CsLuTi₂O₆ (cesium lutetium titanium oxide) (Amm2), pressurized to 3 GPa
functional: r²SCAN
atomic volume: 12.4 Å3/atom

ordered Rb₀.₅Na₀.₅PbCl₃ (P4/mmm), pressurized to 3 GPa
functional: DFT-LDA
a-axis length: 5.315 Å
unit-cell edge length c: 10.72 Å
theoretical density: 4.033 g cm⁻³
average distance from each atom to its closest neighbor: 2.867 Å
shortest Cl–X distance (X in the first shell): 2.645 Å
largest Cl–ligand distance in the first coordination shell: 2.716 Å

ordered Ba₀.₅Ca₀.₅ZrO₃ (P4/mmm)
functional: HSE06@PBE
calculated min. direct gap: 5.471 eV

Ga3PAs2 (P3m1)
functional: GW (G0W0 from PBE)
calculated band gap: 1.64 eV

marcasite-type RuSb₂, +1.2% isotropic strain within the (001) plane
functional: B3LYP
calculated band gap: 1.07 eV
experimental value: unstrained RuSb2 (marcasite, Pnnm): band gap 0.29 eV (single crystal, electrical resistivity)

CdBeNCl (P3m1), pressurized to 5 GPa
functional: PET-OMAD-S (machine-learned potential)
wavenumber of the lowest-lying optical phonon at the Brillouin zone centre (negative if imaginary): 89.97 cm⁻¹

Fe-Co-Pt-Ni compound Fe₅Co₂PtNi₂ (P4/mmm), pressurized to 6 GPa
functional: GGA-PBE
net magnetic moment μ: 1.88 μB/atom

WGeSiO₆ (P2), pressurized to 9 GPa
functional: rev-vdW-DF2
atomic volume: 13.5 Å3/atom

NiCoGeSi (Pmm2)
functional: PET-OMat-S (machine-learned potential)
atomic volume: 12.3 Å3/atom

L12 Pd₃Sc
functional: optB88-vdW
average DOS within approximately ±0.2 eV of the Fermi level: 0.711 states/eV per atom
mean carrier speed at the Fermi energy: 3.561 10⁵ m/s
Voigt–Reuss–Hill shear modulus: 62.79 GPa
E_VRH: 165.8 GPa
elastic stiffness coefficient c11: 207.3 GPa
elastic stiffness coefficient c12: 127.1 GPa

YRh3C (Pm-3m), +3% uniaxial strain along [111]
functional: PET-OMAD-S (machine-learned potential)
remark: without LO-TO splitting
highest-frequency Γ mode without LO–TO splitting: 360 cm⁻¹

GaY₃N₄ (gallium yttrium nitride) (P4̄3m)
functional: PET-OMAD-S (machine-learned potential)
atomic volume: 16.1 Å3/atom

NbP (Fm-3m)
functional: GGA-PBE
bulk modulus: 171 GPa
experimental value: NbP (I41md): bulk modulus 207 GPa (synchrotron XRD in a diamond anvil cell)

ordered MoS₀.₅Se₁.₅ (P3̄m1), +0.8% isotropic strain within the (0001) plane
functional: PBE+D3(BJ)
strain energy: 1.607 meV atom⁻¹
average in-plane stress (σxx + σyy)/2 (tensile > 0): 1.824 GPa

ordered CsSnCl₁.₅Br₁.₅ (P4̄m2), +2.4% [100] uniaxial strain
functional: HSE06@PBE
calculated min. direct gap: 1.392 eV
experimental value: unstrained CsSnCl1.5Br1.5 (alloy, Pm-3m): band gap 2.26 eV (diffuse reflectance)

Ag₅PS₄I₂ (Amm2)
functional: GGA-PBEsol
me*: 0.19 mₑ

GeZrO₄ (P2₁/m), +2% [010] uniaxial strain
functional: GGA-PBE
calculated min. direct gap: 3.914 eV

LiCdVF₆ (lithium cadmium vanadium fluoride) (P3̄1c)
functional: PBE+U
net magnetic moment μ: 0.22 μB/atom

Cs2Zn2Cl3Br3 (P-6m2), -1.2% biaxial strain in the (10-10) plane
functional: GGA-PBE
strain energy: 1.195 meV atom⁻¹
average in-plane stress (σxx + σyy)/2 (tensile > 0): -0.415 GPa

Nb (Fm3̄m)
functional: GGA-PBEsol
remark: doubtful
average DOS within approximately ±0.2 eV of the Fermi level: 1.504 states/eV per atom

ordered Cd₀.₅Zn₀.₅WO₄ (P2), pressurized to 5 GPa
functional: HSE06@PBE
calculated min. direct gap: 4.776 eV

CoMg2 (P-3m1)
functional: GGA-PBE
atomic volume: 17.1 Å3/atom

BaSrNiO3 (C2/c)
functional: PBE+U
net magnetic moment μ: 0.00 μB/atom

Cd₂AgOH₃ (P4/mmm)
functional: MACE-MPA-0 (machine-learned potential)
elastic stiffness coefficient c44: 12.55 GPa

TiSiC₂ (P3m1)
functional: r²SCAN
static dielectric constant ε0: 17.7

InSe (indium selenide) (Pnnm), in the unit cell of InS
functional: GGA-PBEsol
average distance from each atom to its closest neighbor: 2.590 Å
mean bond length between the Se site and its 3 nearest neighbours: 2.653 Å

AlB₇N₈ (Cm), pressurized to 4 GPa
functional: HSE06@PBE
calculated min. direct gap: 3.573 eV

ordered BaZr₀.₅Ti₀.₅O₃ (P4mm)
functional: B3LYP
calculated min. direct gap: 4.365 eV

PbSi₃C₂Ge₂ (P3m1)
functional: PET-MAD-S 1.6 (machine-learned potential)
elastic stiffness coefficient c44: 34.69 GPa
Poisson's ratio (Voigt–Reuss–Hill average): 0.280
isotropic aggregate VP: 5.251 km s⁻¹
polycrystalline transverse sound velocity: 2.905 km s⁻¹
Debye temperature from elastic wave velocities: 369.8 K

Cs₄HFCl₂ (Cmmm)
functional: GGA-PBE
atomic volume: 34.6 Å3/atom

WC-type NbN (P6̄m2)
functional: GGA-PBEsol
average DOS within approximately ±0.2 eV of the Fermi level: 0.118 states/eV per atom
Voigt–Reuss–Hill shear modulus: 228.3 GPa
E_VRH: 559.2 GPa
elastic stiffness coefficient c11: 604.0 GPa
elastic stiffness coefficient c12: 222.6 GPa
elastic stiffness coefficient c13: 148.4 GPa
experimental value: NbN (hexagonal epsilon-NbN, P63/mmc): shear modulus 200.5 GPa (ceramic, 300 K, ultrasonic interferometry); NbN (ε, hexagonal, P63/mmc): Young's modulus 480 GPa

Li-Ir-Al compound LiIrAl₂ (Fm3̄m)
functional: optB88-vdW
atomic volume: 13.8 Å3/atom
experimental value: volume 13.54 Å³/atom (diffraction)